{"formula": "ZrS2", "sg": "Pca21, no. 29", "xc": "PBEsol", "volume [Å³ per atom]": 19.4}
{"formula": "A15 Nb3Si", "sg": "Pm-3n", "case": "+3% biaxial strain in the (001) plane", "observed": "unstrained Nb3Si (Pm-3m): volume 18.79 Å³/atom (diffraction)", "xc": "mBEEF", "volume [Å³ per atom]": 16.9}
{"formula": "Al2Te3", "sg": "Imm2", "xc": "LDA", "volume [Å³ per atom]": 30.2}
{"formula": "Pt3TeS2Se3", "sg": "Cm", "case": "-1% uniaxial strain along [010]", "xc": "HSE06+D3(BJ)", "volume [Å³ per atom]": 19.1}
{"formula": "YScIn2N4", "sg": "R-3m, no. 166", "case": "+1.6% uniaxial deformation along [0001]", "xc": "r²SCAN", "volume [Å³ per atom]": 13.0}
{"formula": "Ta3As", "sg": "Pm-3n, no. 223", "observed": "Ta3As (C2/c): volume 17.00 Å³/atom (diffraction)", "xc": "HSE06", "volume [Å³ per atom]": 16.8}
{"formula": "Cr3Ga", "sg": "Fm-3m, no. 225", "observed": "Cr3Ga (Pm-3n): volume 12.58 Å³/atom (diffraction)", "xc": "PBEsol", "volume [Å³ per atom]": 12.3}
{"formula": "BaSrCaS3", "sg": "C2/m, no. 12", "xc": "HISS", "volume [Å³ per atom]": 27.7}
{"formula": "Li2O", "sg": "Fm-3m, no. 225", "case": "+3% uniaxial deformation along [001]", "observed": "unstrained Li2O (Fm-3m): volume 8.26 Å³/atom (diffraction)", "xc": "rigid-ion Morse (force field)", "volume [Å³ per atom]": 8.3}
{"formula": "CsKSb2SSe3", "sg": "P1, no. 1", "case": "-0.75% (001) biaxial strain", "xc": "SevenNet-0 (machine-learned potential)", "volume [Å³ per atom]": 38.8}
{"formula": "IrCuAl2", "sg": "P4/mmm", "xc": "GAM", "volume [Å³ per atom]": 13.5}
{"formula": "RuSi", "sg": "Pnma, no. 62", "xc": "r²SCAN", "volume [Å³ per atom]": 13.4}
{"formula": "LaNi2SbC", "sg": "Cmcm, no. 63", "xc": "r²SCAN", "volume [Å³ per atom]": 17.0}
{"formula": "Ba3W2O9", "sg": "R-3m, no. 166", "observed": "Ba3W2O9 (R-3c): volume 14.80 Å³/atom (diffraction)", "xc": "PBEsol", "volume [Å³ per atom]": 13.9}
{"formula": "LaPd4Zn", "sg": "Cmmm, no. 65", "xc": "TM", "volume [Å³ per atom]": 17.8}
{"formula": "L21 MnFe2Si", "case": "+1.6% (110) biaxial strain", "observed": "unstrained MnFe2Si (Fm-3m): volume 10.92 Å³/atom (diffraction)", "xc": "PBEsol", "volume [Å³ per atom]": 10.7}
{"formula": "Ba3GeO5", "sg": "P-43m, no. 215", "xc": "rVV10", "volume [Å³ per atom]": 19.8}
{"formula": "cubic TiS2", "sg": "Fd-3m", "observed": "TiS2 (C2/m): volume 39.12 Å³/atom (diffraction)", "xc": "LDA", "volume [Å³ per atom]": 17.8}
{"formula": "Cs2NaZnF6", "sg": "Fm-3m", "xc": "SevenNet-0 (machine-learned potential)", "volume [Å³ per atom]": 17.4}
{"formula": "Mg4Cd2TeSe5", "sg": "P1, no. 1", "xc": "WC", "volume [Å³ per atom]": 28.3}
{"formula": "ordered Hf0.5Zr0.5Pd2", "sg": "Cmmm, no. 65", "xc": "LDA", "volume [Å³ per atom]": 16.2}
{"formula": "CuZnHgBSe4", "sg": "I-4, no. 82", "xc": "PBEsol", "volume [Å³ per atom]": 20.5}
{"formula": "MoTi", "sg": "Pm-3m, no. 221", "xc": "PBEsol", "volume [Å³ per atom]": 15.3}
{"formula": "InGa4AlNP5", "sg": "Cm, no. 8", "xc": "PBEsol", "volume [Å³ per atom]": 19.3}
{"formula": "Ti2GaC", "sg": "R-3m, no. 166", "xc": "HSE06", "volume [Å³ per atom]": 13.5}
{"formula": "Y3CoNi2", "sg": "P4/mmm, no. 123", "xc": "PBEsol", "volume [Å³ per atom]": 18.3}
{"formula": "Si7C", "sg": "I-42m, no. 121", "case": "P = 7.5 GPa", "xc": "MEAM (force field)", "volume [Å³ per atom]": 16.5}
{"formula": "MgTiCuZn", "sg": "F-43m, no. 216", "case": "+1% (110) biaxial strain", "xc": "AM05", "volume [Å³ per atom]": 15.1}
{"formula": "MgZn3S2Se2", "sg": "P3m1, no. 156", "xc": "PET-OMAD-S (machine-learned potential)", "volume [Å³ per atom]": 21.6}
{"formula": "KLiS", "sg": "P-6m2, no. 187", "xc": "SevenNet-0 (machine-learned potential)", "volume [Å³ per atom]": 23.6}
{"formula": "NbRuIrCo", "sg": "Pmmm, no. 47", "case": "P = 1.5 GPa", "xc": "HSE06", "volume [Å³ per atom]": 13.5}
{"formula": "Ga7N2P4As", "sg": "R3m", "xc": "MACE-MPA-0 (machine-learned potential)", "volume [Å³ per atom]": 18.6}